In experiments on VCl2 (P-3m1), a = 3.601, c = 5.835 Å (CdI2 type). We ran vdW-DF-cx on CdI2-type VCl2 and found that its unit-cell edge length a is 3.443 angstrom and its cell parameter along the c axis is 5.970 angstrom.
As measured, MnFe2O4 (Fd-3m) has a saturation moment per atom of 0.71 μB. When spinel MnFe2O4 is calculated with BEEF-vdW, the net spin moment is 0.71 μ_B/atom.
Measurements on Ge (Fd-3m) find a C44 of 67 GPa (cubic, single crystal, 298 K, adiabatic). When Ge-I is calculated with HSE06+D3, the elastic stiffness constant C33 is 135 GPa, the elastic stiffness constant C44 is 72.6 GPa and the elastic stiffness constant C66 is 72.6 GPa.
In experiments on Al2O3 (R-3c), a = 4.759, c = 12.989 Å (α, corundum (ruby), single crystal, ruby, about 0.05% Cr2O3). When α-Al2O3 is calculated with PBE, the unit-cell edge length a is 4.809 angstrom and the cell parameter along the c axis is 13.124 angstrom.
When cubic HoRh in Pm-3m, no. 221 is calculated with PBE (remark: 4f moments left out), the local spin moment on Rh is 0.00 μ_B.
As measured, Nb3Pb (Pm-3n) has a formation enthalpy of -41.6 kJ/mol (high-temperature direct synthesis calorimetry). We ran MACE-MPA-0 (a learned potential that was trained on PBE), at its own relaxed structure and not DFT's on A15 Nb3Pb and found that its enthalpy of formation is 0.08 eV per atom.
In experiments on K3B6O10Cl (R3m), a = 10.062, c = 8.836 Å (293 K, diffraction). When rhombohedral K3B6O10Cl in R3m, no. 160 is calculated with HSE06, the unit-cell edge length a is 10.071 angstrom and the cell parameter along the c axis is 8.978 angstrom.
When hexagonal SrIn2As2 in P63/mmc, no. 194 is calculated with r2SCAN+rVV10, the modulus of elasticity in shear (isotropic) is 33.2 GPa, the isotropic Young's modulus is 82.2 GPa, the isotropic Poisson ratio ν is 0.239, the elastic stiffness constant C11 is 99.1 GPa, the elastic stiffness constant C12 is 29.0 GPa and the elastic stiffness constant C13 is 29.7 GPa.
When K2Mg(CO3)2 in R-3m is calculated with r2SCAN+D4, the modulus of elasticity in shear (isotropic) is 27.7 GPa, the isotropic Young's modulus is 73.0 GPa, the isotropic Poisson ratio ν is 0.317, the elastic stiffness constant C11 is 185 GPa, the elastic stiffness constant C12 is 56.7 GPa and the elastic stiffness constant C13 is 33.3 GPa.
Measurements on Cs2SnBr6 (Fm-3m) find a = 10.79 Å (J1_1 (K2PtCl6 type), diffraction). We ran HSE06+D3 on cubic Cs2SnBr6 and found that its unit-cell edge length a is 10.740 angstrom.
We ran optB88-vdW on L12 LaPd3 and found that its enthalpy of formation is -0.84 eV per atom.
In experiments on Fe2Mo3O8 (P63mc), the band gap is 1.0 eV (polar hexagonal A2Mo3O8 (kamiokite type), single crystal, optical transmittance). We ran r2SCAN0 on kamiokite (Fe2Mo3O8) (after r2SCAN+U structural relaxation) and found that its calculated band gap E_g is 2.86 eV.
When Tl4Ta2S11 (P-1) is measured, the volume is 25.74 Å³/atom (diffraction). We ran PBEsol on triclinic Tl4Ta2S11 in P-1, no. 2 and found that its volume per atom is 25.1 Å^3/atom.
We ran PBE on A15 Ti3Ir in Pm-3n, no. 223 and found that its local spin moment on Ti is 0.00 μ_B.
We ran SCAN on Mo3Sb7 in Im-3m and found that its enthalpy of formation is 0.00 eV per atom.
In the lab, WSi2 (I4/mmm) shows a formation enthalpy of -91.8 kJ/mol, or -0.317 eV/atom. We ran HSE06, corrected for spin-orbit coupling on tetragonal WSi2 in I4/mmm, no. 139 and found that its enthalpy of formation is -0.35 eV per atom.
Experimentally, FeGa3 (P42/mnm) has a formation enthalpy of -99.2 kJ/mol (powder, 298 K, direct synthesis calorimetry). When tetragonal FeGa3 in P42/mnm, no. 136 is calculated with optB88-vdW, the enthalpy of formation is -0.21 eV per atom.
We ran PBE0 on LiNiPO4 in Pnma (remark: the highest polar mode's) and found that its zone-center TO phonon frequency is 1160 1/cm.
Experiment gives ThS2 (Pnma) a volume of 22.29 Å³/atom (diffraction). We ran RPBE on cotunnite-type ThS2 and found that its volume per atom is 23.1 Å^3/atom.
When 1T-VSe2 in P-3m1, no. 164 is calculated with BLYP (remark: it relaxed far from the starting structure; the same as without the splitting, since it is a metal in BLYP), the top Γ-point phonon frequency ν_max with the long-range dipole-dipole (LO-TO) correction is 281 1/cm.
As measured, CsLiSO4 (Pnma) has a volume of 16.25 Å³/atom (diffraction). We ran r2SCAN+D4 on CsLiSO4 in Pnma and found that its volume per atom is 15.9 Å^3/atom.
Experimentally, Ca2Mg5Si8O22(OH)2 (C2/m) has a formation enthalpy of -12306 kJ/mol (tremolite, 298 K, assessed for consistency with phase equilibria). When monoclinic Ca2Mg5Si8O22(OH)2 in C2/m, no. 12 is calculated with HSEsol, the enthalpy of formation is -2.95 eV per atom.
When Ca2ZnSi2O7 in P-421m is calculated with LDA, the enthalpy of formation is -3.08 eV per atom.
When monoclinic CaCuP2O7 in P21/c, no. 14 is calculated with revPBE+D3 (remark: in its own antiferromagnetic order), the net spin moment is 0.00 μ_B/atom.